The (001) surface of FeB-type YPt [Pnma] was studied in r²SCAN, where its surface energy γ equals 1.30 J m⁻². yavapaiite-type BaZr(PO4)2 was studied in HSE06, where its calculated Eg (direct) equals 6.21 eV. hexagonal SrTiO3 [P63/mmc] was studied in r²SCAN+U+rVV10, with faces that a learned potential relaxed and DFT didn't, where its 5 nm particle formation energy from slabs optimized with a machine learning potential rather than DFT equals -3.303 eV per atom. When SrRuO3 (Pnma) is measured, the shear modulus is 60.1 GPa (sound velocities) and the Young's modulus is 161 GPa (sound velocities). Within r²SCAN, rhombohedral SrRuO3 [R-3] is found to have a G-modulus of 45 GPa and an elastic modulus of 120 GPa. Within r²SCAN, rhombohedral Sc3Zr6C8 [R-3] is found to have an E_form of -0.83 eV per atom. Within r²SCAN+U+rVV10, trigonal MnCrHfO7 [P-31c] is found to have a bulk modulus B of 61 GPa. Within r²SCAN, tetragonal Ba2LaAc2AsS4 [I4/mmm] is found to have a V/N of 30.3 A^3/atom. Within the study of doping limits (r²SCAN, against HSE06's band edges), RhTaO4 [Pbcn] is found to have a p-type dopability limit above the valence band edge of 0.70 eV, an n-type doping limit (E_CBM − EF) of 1.18 eV and a minimum of the electron and hole doping limits of 0.70 eV. monoclinic Rb6Cr2Se7 (101) [C2] was studied in r²SCAN+rVV10 (remark: may be polar), where its surface energy γ equals 0.29 J m⁻². hexagonal Tb5ZrN6 [P63/mmc] was studied in r²SCAN, where its G-modulus equals 124 GPa and its elastic modulus equals 304 GPa. trigonal NiCuAs2 (20-21) [P-3m1] (no spin) was studied in r²SCAN, where its surface energy γ equals 0.85 J m⁻². rhombohedral NaLiSc2Te4 [R-3m] was studied in r²SCAN+rVV10, where its G-modulus equals 25 GPa and its elastic modulus equals 61 GPa. tetragonal Ag2AlBO4 [I-4] was studied in HSEsol, where its E_form equals -1.81 eV per atom. Within r²SCAN, tetragonal CaFeSb2 [P4/nmm] is found to have a magnetic moment of 0.00 μB/atom. orthorhombic ZrCoGa2Al3 [Cmmm] was studied in r²SCAN, where its G-modulus equals 80 GPa and its elastic modulus equals 196 GPa. Within r²SCAN, tetragonal MgAg3 (100) [I4/mmm] is found to have a work function φ of 3.94 eV. Within r²SCAN, Cs2Sc18S21 [P-62m] is found to have a bulk modulus B of 72 GPa. Within r²SCAN+rVV10, orthorhombic Mo2SiS6 [Aem2] is found to have a G-modulus of 18 GPa and an elastic modulus of 45 GPa. trigonal MgTiTa2N4 [P-3m1] was studied in r²SCAN (remark: the magnetic order is undecided), where its magnetic moment equals 0.01 μB/atom. Within r²SCAN, orthorhombic KIn3C2 [Immm] is found to have a magnetic moment of 0.00 μB/atom. Within HSE06, MgGeAs2 [I-42d] is found to have a calculated energy band gap of 1.51 eV. Within LDA, trigonal CsCu7Sn8 [P-3m1] is found to have a bulk modulus B of 67 GPa. Within r²SCAN, hexagonal RbHf9N10 [P63/mmc] is found to have a magnetic moment of 0.00 μB/atom. triclinic Zn14AuHf13O42 [P1] (compare: mixture) was studied in LDA against the same mixture relaxed again, where its formation energy with respect to competing phases (LDA) equals 102 meV/atom.